Calculated properties

* lithium niobate (space group P-1, #2): PBEsol (remark: without LO-TO splitting) highest zone-center phonon frequency 770 cm-1; vs lab value: LiNbO3 (R-3): highest zone-centre phonon = 738 cm⁻¹ (powder, Raman scattering)
* LaSc3InN5 (space group Imm2, #44): PBEsol (remark: without LO-TO splitting) highest zone-center phonon frequency 571 cm-1
* TaW2Nb2 (space group I4/mmm, #139): PBEsol (remark: without LO-TO splitting) highest zone-center phonon frequency 235 cm-1
* LaAg2Al2 (space group I4/mmm, #139): PET-MAD-S 1.6 (machine-learned potential) (remark: doubtful: it relaxed to a cell whose proportions differ from the given one's by over 8%; without LO-TO splitting) highest zone-center phonon frequency 335 cm-1
* GeTiO4 (space group Cc): SevenNet-0 (machine-learned potential) (remark: without LO-TO splitting) highest zone-center phonon frequency 983 cm-1
* Ti2W3C2N3 (space group P3m1, #156): PBEsol (remark: without LO-TO splitting) highest zone-center phonon frequency 741 cm-1
* ScCuAl2 (space group P4/mmm, #123): HISS (remark: without LO-TO splitting) highest zone-center phonon frequency 363 cm-1
* Sr2Cu2SiGe (space group P-6m2, #187): SevenNet-0 (machine-learned potential) (remark: without LO-TO splitting) highest zone-center phonon frequency 261 cm-1